Simulation summary

- CsCl-type calcium telluride: r2SCAN+rVV10 volume 29.6 Å³/atom [measured: CaTe (Fm-3m): volume 31.93 Å³/atom (diffraction)]
- BeF4LiNa (Pnma, no. 62): r²SCAN volume 10.8 Å³/atom